[G0W0@PBE] 1:2 ordered perovskite Ta2MgBa3O9, geometry optimized with r2SCAN: calculated band gap = 5.22 eV
[HSE] rutile SnO2 in No. 136: elastic constant C33 = 454 GPa, elastic constant C44 = 101 GPa, elastic constant C66 = 206 GPa [experiment: C33 = 449 GPa (single crystal, ultrasonic pulse superposition), C44 = 103.7 GPa (single crystal), C66 = 207 GPa (single crystal, ultrasonic pulse superposition)]
[GGA-PBEsol] Eu3S4 in No. 220: magnetic moment = 2.71 μB/atom
[vdW-DF-cx] ceria (CeO2) in Fm-3m: isotropic shear modulus = 77.9 GPa, isotropic Young's modulus = 205 GPa, isotropic Poisson's ratio = 0.317, elastic constant C11 = 348 GPa, elastic constant C12 = 107 GPa, elastic constant C13 = 107 GPa [experiment: shear modulus = 82.7 GPa (cubic fluorite, ceramic, ultrasonic shear sound speed and XRD density), Young's modulus = 215 GPa (polycrystal, nanoindentation), Poisson's ratio = 0.3 (fluorite), C11 = 403 GPa (Brillouin scattering), C12 = 105 GPa (fluorite, single crystal, 298 K)]